DFT results

| formula | space group | case | functional | remark | result | lab value |
|---|---|---|---|---|---|---|
| B3NPAs | Cm, no. 8 | (010) surface plane, 8.9-Å-thick slab | r2SCAN+D4 | - | γ_surf -0.09 J/m² | - |
| AlInPSb | P3m1, no. 156 | - | HSE | - | calculated widest band gap in the vicinity of the Fermi level 0.562 eV; calculated energy of the lowest unoccupied state relative to the highest occupied state 0.562 eV | - |
| MnLaOTe2 | C2/m, no. 12 | - | PBEsol+DMFT | not the ground state | maximum dynamically screened moment of a d shell in the paramagnetic state 4.395 μB; instantaneous d-shell moment (maximum over sites) 4.450 μB | - |
| SmKS2 | R-3m, no. 166 | - | MACE-MPA-0 (machine-learned potential) | - | volume 27.5 Å3/atom | volume = 26.78 Å³/atom (293 K, diffraction) |
| InZn2PN4 | Pmn21, no. 31 | - | HSE | - | calculated widest band gap in the vicinity of the Fermi level 2.846 eV; calculated energy of the lowest unoccupied state relative to the highest occupied state 2.846 eV | - |
| MgRbBO3 | P213, no. 198 | V(Rb)^×, 24 atoms/cell | GGA-PBEsol | - | total spin magnetic moment of the cell 1.001 μB; maximum site-projected spin moment 0.092 μB | - |
| Al3Au2IrHf3 | P-62m, no. 189 | (10-10) surface plane, 17.3-Å-thick slab | HISS | - | calculated band gap Eg 0.00 eV | - |
| Al4PtRh3 | Pmmm, no. 47 | - | HSE | - | average DOS within approximately ±0.4 eV of the Fermi level 0.207 states/eV per atom | - |